Simulation summary

Formula & Space group & Case & experiment & Theory & Remark & Result \\
\hline
Re2B(101) & No. 140 & 3.5 Å thick film & bulk Re2B (hexagonal): band gap 0 eV (a metal, no gap) & LDA & - & calculated E_gap 0.00 eV \\
MoHfTi2C4 & No. 10 & neutral Hf-on-Mo antisite defect, 32-atom host supercell & - & r²SCAN & - & mean density of states in a window of roughly ±0.4 eV centred on EF 0.300 states/eV per atom \\
NiMn2O3 & No. 164 & neutral O self-interstitial, 48-atom cell, chemical potentials of the pure elements & - & r²SCAN+rVV10 & doubtful: it includes the strain energy of another functional's geometry & formation enthalpy 0.91 eV \\
Sn2CdAu(10-10) & No. 164 & 11.7 Å thick film & - & GGA-PBEsol & - & mean density of states in a window of roughly ±0.2 eV centred on EF 0.386 states/eV per atom \\
WTeMo2O12 & No. 8 & - & - & PET-OMAD-S (machine-learned potential) & doubtful: the cell and its end members may not have kept one structure & energy of mixing ΔE_mix (reference states: WMoO6 and TeMoO6, both in space group Cmm2) -3.608 meV/atom \\
PdRuSi4 & No. 166 & neutral Si vacancy (4-fold site), 24-atom cell, chemical potentials of the pure elements & - & PET-OMat-S (machine-learned potential) & - & formation enthalpy 0.85 eV \\
AlGaCu & No. 216 & - & - & PET-OMat-S (machine-learned potential) & - & lowest zone-center optical phonon frequency (negative if imaginary) 178.3 1/cm \\
orthorhombic GeS & Pnma & sheet, 1 layer & GeS (Pnma): band gap 1.6 eV (nanostructure, 60 layers, absorption edge) & rVV10 & - & calculated E_gap 1.75 eV \\
Nb2AsP(010) & No. 44 & 8.6 Å thick film & - & MACE-MPA-0 (machine-learned potential) & - & specific surface energy 2.15 J m⁻² \\
marcasite FeS2 & - & Co replacing Fe, on 1 of 8 sublattice sites & - & GGA-PBEsol & doubtful & total spin moment per cell 0.284 μ_B; highest spin magnetic moment among all atomic sites 0.148 μ_B \\
SnGaAg4Cu2 & No. 38 & - & - & PET-OMat-S (machine-learned potential) & doubtful: the cell and its end members may not have kept one structure & energy of mixing ΔE_mix (reference states: Cu6GaSn and Ag6GaSn, both in space group P-6m2) 55.60 meV/atom \\
TiZrGe2(11-20) & No. 187 & 4.0 Å thick film & - & GGA-PBEsol & - & work function Φ 4.16 eV \\